DFT results

compound  symmetry  system  functional  computed smallest valence-to-conduction band gap at the same k-point [eV]  measured
beta-OPb  -  under biaxial strain of -0.5% in the (100) plane  rVV10  2.038  unstrained OPb (P4/nmm): smallest direct gap 2.84 eV (300 K, optical absorption)
half-Heusler AsLiZn  F-43m  under 6 GPa pressure  DFT-r2SCAN  1.688  AsLiZn (F-43m) at ambient pressure: band gap 1.51 eV